Computed values

[PBEsol] FeGaSc4 (space group C2/c, #15): density of states within about 0.4 eV of the Fermi energy = 1.004 states/eV per atom
[HSE06+D3(BJ)] O5V2 (space group P2_1/c, #14), two-dimensional structure, layer count 1: theoretical energy gap = 3.99 eV; vs expt.: bulk O5V2 (Pmmn): optical gap 2.31 eV (powder, diffuse reflectance)